1. ordered AgTa0.5Nb0.5O3 (P4/m, No. 83): PBE elastic-constant Debye temperature TD 468.1 K
2. Li3SrGaTe4 (P-43m): BLYP electron effective mass 0.26 m0
3. SiGe5N8 (Pm): PET-OMat-S (machine-learned potential) atomic volume 12.3 Å³/atom
4. TiNbSi4 (Amm2): PET-MAD-S 1.6 (machine-learned potential) Hill-averaged shear modulus GH 93.34 GPa, Young's modulus (Voigt–Reuss–Hill average) 228.9 GPa, Poisson's ratio (Voigt–Reuss–Hill average) 0.226, longitudinal sound speed in the polycrystalline material 7.360 km/s, speed of sound (shear waves, polycrystal) 4.379 km/s, elastic-constant Debye temperature TD 593.4 K
5. GaP (R-3m): PET-OMat-S (machine-learned potential) bulk modulus B 67 GPa [lab value: GaP (zincblende, F-43m): bulk modulus = 88.7 GPa]
6. IrCo7 (Fmmm, No. 69): PET-OMat-S (machine-learned potential) atomic volume 11.4 Å³/atom
7. hexagonal close-packed elemental tantalum: optB88-vdW (remark: doubtful: it includes the strain energy of another functional's geometry) energy relative to bcc 273.0 meV/atom
8. HfSiO4 (C2): PBE atomic volume 23.7 Å³/atom [lab value: HfSiO4 (I41/amd): volume = 10.73 Å³/atom (diffraction)]
9. ZrSiC2 (R3m, No. 160), +1.6% [0001] uniaxial strain: PBEsol (remark: doubtful) mean clamped-ion dielectric constant 15.07, mean long-wavelength refractive index 3.882
10. ordered Ta0.75Nb0.25P (Pmm2, No. 25): PBE D_calc 9.866 g/cm³, mean NN distance 2.543 angstrom, a-axis lattice constant 3.325 angstrom, b 6.675 angstrom, c lattice constant 5.761 angstrom, avg. NN distance at the P site (6 neighbors) 2.544 angstrom
11. Mg2ZrSiO6 (R3, No. 146): r2SCAN (remark: doubtful) hole conductivity effective mass (directional harmonic mean) 2.492 m0
12. ordered In0.25Al0.75N (Cm, No. 8): PBEsol atomic volume 11.6 Å³/atom
13. cubic antiperovskite Ca3SbN, -1% [110] uniaxial strain: GW (G₀W₀@PBE) theoretical direct band gap 0.767 eV
14. OsRuAl4 (C2/m, No. 12), [010], [100] shear strain component = +1.2%: PBEsol mean NN distance 2.579 angstrom, shortest Os–neighbor distance in the first coordination shell 2.589 angstrom, largest Os–ligand distance in the first coordination shell 3.141 angstrom
15. Hg3Zn3SSe5 (P3m1, No. 156): Stillinger-Weber (force field) atomic volume 24.8 Å³/atom
16. MgHgZnTe3 (P3m1, No. 156), P3m1 configuration, 50% heteroatomic pairs: PBEsol+D3 (remark: doubtful: it includes the strain energy of another functional's geometry) formation enthalpy -0.34 eV per atom
17. CoPtNi6Si8 (Pm, No. 6): LDA (remark: doubtful: it includes the strain energy of another functional's geometry) formation enthalpy -0.63 eV per atom
18. ordered Mg2Sn0.5Si0.5O4 (F-43m, No. 216), biaxially strained by -1.5% in the (001) plane: PBE+D3(BJ) electron effective mass 0.33 m0
19. Na3LiBr4 (P-43m): MACE-MPA-0 (machine-learned potential) formation enthalpy -1.65 eV per atom
20. vanadium trichloride (R-3, No. 148), biaxially strained by +1.5% in the (0001) plane: r2SCAN (remark: not the ground state) theoretical energy band gap 0.00 eV [lab value: VCl3 (R-3): band gap = 2.08 eV (film, 1 layer, 4.3 K, scanning tunnelling spectroscopy)]
21. 2H-gallium monosulfide, biaxially strained by +1.5% in the (0001) plane: PBE+D3(BJ) lowest zone-center optical phonon frequency (negative if imaginary) 22.68 cm⁻¹
22. In3GaO6 (R3), -2.4% biaxial strain in the (0001) plane: HSE06 theoretical direct band gap 3.246 eV
23. ScAlN2 (P3m1): LAK (remark: doubtful) electron effective mass 1.21 m0
24. KBiO2 (R-3m, No. 166), under 5 GPa: PET-OMat-S (machine-learned potential) atomic volume 16.9 Å³/atom [lab value: KBiO2 (C2/c) at ambient pressure: volume = 18.92 Å³/atom (diffraction)]
25. ordered Nb0.25Ta0.75O2 (Cm, No. 8): MACE-MPA-0 (machine-learned potential) (remark: without LO-TO splitting) highest phonon wavenumber at q = 0 (without LO–TO splitting) 640 cm⁻¹
26. C40 VSi2 (P6422), -2.4% uniaxial strain along [11-20]: SevenNet-0 (machine-learned potential) elastic strain energy 3.587 meV/atom, uniaxial stress (tension positive) -3.935 GPa
27. Ba3HfSn2O9 (P4/mmm, No. 123), -0.5% [110] uniaxial strain: PBEsol a-axis lattice constant 4.131 angstrom, c lattice constant 12.37 angstrom, D_calc 7.647 g/cm³, mean NN distance 2.231 angstrom, shortest O–neighbor distance in the first coordination shell 2.058 angstrom, largest O–ligand distance in the first coordination shell 2.066 angstrom
28. BaCrO2 (P4/mmm, No. 123), biaxially strained by -1% in the (001) plane: PET-OMat-S (machine-learned potential) elastic strain energy 2.803 meV/atom, avg. in-plane stress (+ = tension) -2.732 GPa
29. Sc3TlN (Pm-3m, No. 221): MACE-MPA-0 (machine-learned potential) Hill-averaged shear modulus GH 78.11 GPa, Young's modulus (Voigt–Reuss–Hill average) 186.4 GPa, stiffness matrix element C11 175.7 GPa, stiffness matrix element C12 64.04 GPa, stiffness matrix element C44 97.81 GPa, Poisson's ratio (Voigt–Reuss–Hill average) 0.193
30. Mn2Pb3O8 (C2): PBE+U a-axis lattice constant 9.430 angstrom, b 6.407 angstrom, c lattice constant 7.580 angstrom, lattice angle β of the conventional cell 114.0 °
31. Au2AgInSn (P-6m2, No. 187): MACE-MPA-0 (machine-learned potential) bulk modulus B 63 GPa
32. MoSSe, nanosheet, in-plane εxx = εyy = -1.5%: HSE06@PBE theoretical energy band gap 2.08 eV